Crystal & Space group & System & Theory & Remark & Result & measured \\
\hline
ScNbO$_4$ & Cmc2$_1$ & - & hybrid DFT (HSE06) & without LO-TO splitting & highest Γ-point phonon frequency 980 cm⁻¹ & - \\
Ti$_2$N & R$\bar{3}$m & - & PET-OMat-S (machine-learned potential) & without LO-TO splitting & highest Γ-point phonon frequency 608 cm⁻¹ & - \\
Ti$_2$AuAgAl$_2$ & P$\bar{6}$m2 & - & DFT (LDA) & - & DOS near E$_F$ (about ±0.2 eV) 0.923 states/eV per atom & - \\
BaCaCu$_2$AsP & C2/m & - & DFT-PBEsol & without LO-TO splitting & highest Γ-point phonon frequency 303 cm⁻¹ & - \\
ordered AlP$_{0.2}$Sb$_{0.8}$ & R3m & - & hybrid DFT (HSE06) & - & computed energy band gap 0.92 eV & - \\
Zr$_6$WPt & I4/mmm & under an applied pressure of 3 GPa & PET-OMAD-S (machine-learned potential) & without LO-TO splitting & highest Γ-point phonon frequency 198 cm⁻¹ & - \\
Ra$_3$BaO$_4$ & Cmmm & - & optB86b-vdW & doubtful & m$_h$* (harmonic average over directions) 0.913 m_e & - \\
MnIn & P6/mmm & +1% uniaxial strain along [11-20] & SevenNet-0 (machine-learned potential) & - & lowest zone-centre optic mode frequency (negative when imaginary) 44.39 cm⁻¹ & - \\
Sr$_2$Ag$_2$HfSe$_5$ & C2/m & - & DFT (r2SCAN) & - & m$_e$* 0.42 m_e & - \\
rhombohedral Al4C3 & R-3m & -4.5% uniaxial strain along [1-100], other dimensions held & DFT (r2SCAN) & - & mean nearest-neighbor separation 1.931 Å; minimum first-shell coordination distance d$_{min}$ of C 1.905 Å; longest C–neighbour distance in the first coordination sphere 2.166 Å & - \\
NaGaAs & C2/m & under an applied pressure of 3 GPa & DFT-PBEsol & - & lowest zone-centre optic mode frequency (negative when imaginary) 77.50 cm⁻¹ & - \\
YScHf & I4mm & - & SevenNet-l3i5 (machine-learned potential) & - & bulk modulus B$_0$ 68 GPa & - \\
ordered Ta$_{0.5}$Nb$_{0.5}$Co$_3$ & P4/mmm & - & MACE-MPA-0 (machine-learned potential) & - & lowest zone-centre optic mode frequency (negative when imaginary) 121.1 cm⁻¹ & - \\
TiPt$_6$Pd & P4/mmm & - & EAM (force field) & without LO-TO splitting & highest Γ-point phonon frequency 249 cm⁻¹ & - \\
AcAgOS & P4/nmm & cell parameters taken from AcAgOSe & hybrid DFT (HSE06) & without LO-TO splitting & highest Γ-point phonon frequency 437 cm⁻¹ & - \\
ordered Sn$_{0.25}$Ge$_{0.75}$ & Cmcm & - & hybrid DFT (HSE06) & - & DOS near E$_F$ (about ±0.2 eV) 0.010 states/eV per atom & - \\
Ti$_3$W$_3$Si$_4$ & Amm2 & - & DFT-PBEsol & - & Debye temperature Θ$_D$ from the average sound velocity 499.6 K & - \\
sulvanite-type Cu$_3$VTe$_4$ & - & - & DFT (LDA) & - & average volume per atom 23.4 Å³ per atom & - \\
YVO4 & I41/amd & at 3 GPa & DFT (r2SCAN) & without LO-TO splitting & highest Γ-point phonon frequency 933 cm⁻¹ & YVO4 (I41/amd) at ambient pressure: highest zone-centre phonon = 891 cm⁻¹ (powder, FT-Raman) \\
BiBr$_3$Cl$_3$Li$_2$Rb & P1, no. 1 & - & DFT (r2SCAN) & - & lowest zone-centre optic mode frequency (negative when imaginary) 38.02 cm⁻¹; one-third of the trace of the high-frequency dielectric tensor 2.927; long-wavelength index of refraction (isotropic average) 1.711 & - \\
Hf2SnS4Se2 & Cm & - & N12 & - & m$_e$* 0.51 m_e & - \\
Ca$_2$Co$_3$Au & R$\bar{3}$m & biaxially strained by +2% in the (10$\bar{1}$0) plane, cell otherwise fixed & hybrid DFT (HSE06) & - & computed energy band gap 0.00 eV & - \\
LuAgSeTe & R$\bar{3}$m & - & hybrid DFT (HSE06) & - & average volume per atom 26.6 Å³ per atom & - \\
Ba2ZrPbO6 & Fm-3m & +0.5% uniaxial strain along [111] & DFT-PBEsol & - & static relative permittivity 51.5 & - \\